At the hybrid DFT (HSE06) level, GaInCu2O4 (space group P-3m1, trigonal) shows a computed minimum direct band gap of 3.01 eV and a computed electronic band gap Eg with SOC included of 1.85 eV. According to hybrid DFT (HSE06), ZnCu2SiTe2S2 (space group P1, triclinic) has a computed minimum direct band gap of 2.05 eV and a computed electronic band gap Eg with SOC included of 1.99 eV. At the hybrid DFT (HSE06) level, Cd3TeS2 (space group Cc, monoclinic) shows a computed minimum direct band gap of 1.65 eV. At the HSE06+D3 level, TaI2Cl2 (space group Immm, orthorhombic) shows a computed minimum direct band gap of 1.98 eV, a calculated density of 5.83 g/cm³ and an energy relative to the most stable decomposition products of -38 meV/atom. At the hybrid DFT (HSE06) level, pyrite-type zinc diselenide shows a computed minimum direct band gap of 1.93 eV. According to hybrid DFT (HSE06), Zn2Ge2AsP3 (space group C2, monoclinic) has a computed minimum direct band gap of 1.94 eV. At the hybrid DFT (HSE06) level, orthorhombic calcium metagermanate perovskite shows a computed minimum direct band gap of 4.06 eV. At the hybrid DFT (HSE06) level, CdCaGe2As4 (space group I-4, tetragonal) shows a computed minimum direct band gap of 0.42 eV. At the r2SCANh level, Ti3GeO8 (space group C222) shows a computed minimum direct band gap of 3.70 eV, a calculated density of 4.30 g/cm³ and an energy relative to the most stable decomposition products of 32 meV/atom. At the HSE06+D3 level, Zn(OH)Cl (space group P63mc) shows a computed minimum direct band gap of 4.45 eV, a calculated density of 3.98 g/cm³ and an energy relative to the most stable decomposition products of 29 meV/atom. At the r2SCAN+rVV10 level, BiAlTeO6 (space group P312) shows a computed minimum direct band gap of 3.23 eV. At the hybrid DFT (HSE06) level, kesterite-type ZnAg2GeS4 shows a computed minimum direct band gap of 2.19 eV. In the lab, ZnAg2GeS4 (tetragonal, I-42m) shows a band gap of 2.5 eV. According to hybrid DFT (HSE06), B20 RuGe (space group P213) has a computed minimum direct band gap of 0.71 eV and a computed electronic band gap Eg with SOC included of 0.52 eV. Experimentally, it has a band gap of 0.15 eV (B20 cubic, ceramic, electrical resistivity). According to hybrid DFT (HSE06), PdLa2BaO5 (space group P4/mbm, tetragonal) has a computed minimum direct band gap of 4.30 eV. According to hybrid DFT (HSE06), NbLi5O5 (space group C2/m, monoclinic) has a computed minimum direct band gap of 4.88 eV, a calculated density of 3.26 g/cm³ and an energy relative to the most stable decomposition products of 6 meV/atom. According to hybrid DFT (HSE06), Bi4Te5Se (space group R-3m, rhombohedral) has a computed minimum direct band gap of 0.71 eV.